Simulation summary

With r²SCAN+rVV10, we obtain for 2H epsilon-gallium monoselenide a calculated density of 5.03 g/cc, an energy relative to competing phases of -90 meV atom⁻¹ and a cohesive energy Ec of 3.54 eV/atom. When GaSe (hexagonal, P63/mmc) is measured, the density is 5.03 g/cm³. Calculations on HfTa2V6 [I41/amd] with DFT (PBE) yield a total magnetic moment per atom of 0.00 Bohr magnetons per atom. Calculations on IrTa₃S₆ [P6₃/mcm] (ISPIN = 1) with DFT (r2SCAN) yield a mean atomic volume of 17.2 Å³ per atom. With r²SCAN+rVV10, we obtain for Rb₃PbCr₂O₄ [P1] (remark: the magnetic order is undecided) a site magnetic moment (max.) of 2.39 μB, a μ0M of 0.08 T, a spin polarization ratio at the Fermi energy (absolute value) of 92 % and an energy of the lowest non-ferromagnetic order relative to the ferromagnetic state of -12 meV per magnetic atom. With DFT (r2SCAN), we obtain for V₂MnRu₄Sn [P4/mmm] an E_form of -0.34 eV/atom. Calculations on RbSnBr₃ (rubidium tin tribromide) [Pnma] with r²SCAN+rVV10 yield an E_form of -1.31 eV/atom. With DFT (r2SCAN), we obtain for AgTe₃ [P2₁/c] a computed electronic band gap of 0.55 eV. Experimentally, AgTe3 (phase not stated) has a band gap of 0 eV (a metal, no gap). With hybrid DFT (HSE06), we obtain for KAuO₂ (potassium aurate(III)) [Immm] a computed electronic band gap of 3.17 eV. Calculations on YHfSi [I4/mmm] with DFT (r2SCAN) yield an E_form of -0.65 eV/atom. With DFT (PBE), we obtain for NaOH (caustic soda) [Pna2₁] a mean atomic volume of 11.8 Å³ per atom. In the lab, NaOH (P21/m) shows a volume of 10.98 Å³/atom (diffraction). With DFT (PBE), we obtain for CaOs₂Si₂ [I4/mmm] an E_form of -0.51 eV/atom. With HSE06, on r²SCAN's cells, we obtain for Sr₄SiI₄ [C2/m] a HSE06 band gap volume deformation potential of 3.41 eV and a pressure coefficient of the HSE06 band gap of -222.0 meV per GPa. With hybrid DFT (HSE06), we obtain for Gd₃GaO₆ [Cmc2₁] a computed electronic band gap of 5.31 eV. With r²SCAN+rVV10, we obtain for Mg₃CdTe₄ [P4̄3m] a calculated density of 4.29 g/cc, an energy relative to competing phases of 2 meV atom⁻¹ and a cohesive energy Ec of 3.00 eV/atom. With r²SCAN+U+rVV10, we obtain for trirutile iron(III) tellurate a mean atomic volume of 10.7 Å³ per atom. In the lab, it shows a volume of 10.71 Å³/atom (diffraction). With DFT (r2SCAN), we obtain for KBaBiCl₆ [P3̄1c] a total magnetic moment per atom of 0.00 Bohr magnetons per atom. With DFT (r2SCAN), we obtain for Ag₂BrCl₃ [R3̄m] a mean atomic volume of 25.2 Å³ per atom. Calculations on PdBi [R3] with DFT (r2SCAN) yield a calculated density of 11.94 g/cc, an energy relative to competing phases of 101 meV atom⁻¹, a cohesive energy Ec of 3.39 eV/atom and a total density of states (TDOS) at EF of 0.42 per eV per atom. In experiments on PdBi (sobolevskite, P63/mmc), the density is 11.88 g/cm³ (X-ray density). Calculations on LiMn₂RhN [P4/mmm] with DFT (r2SCAN) yield a mean atomic volume of 11.5 Å³ per atom. Calculations on ScHfMoReC₄ [P3m1] with DFT (r2SCAN) yield an E_form of -0.49 eV/atom. With DFT (r2SCAN), we obtain for α-germanium(II) telluride a total magnetic moment per atom of 0.00 Bohr magnetons per atom. Calculations on TiVMoB₆ [P6̄m2] with DFT (r2SCAN) yield a mean atomic volume of 8.3 Å³ per atom. With DFT (r2SCAN), we obtain for Rb₂BiF₅ [Cmcm] a calculated density of 5.12 g/cc and a cohesive energy Ec of 3.82 eV/atom. With DFT (r2SCAN), we obtain for W₂CoNiSi₂ [Ama2] (ISPIN = 1) a rigidity modulus of 164 GPa and a Young's modulus (Y) of 414 GPa.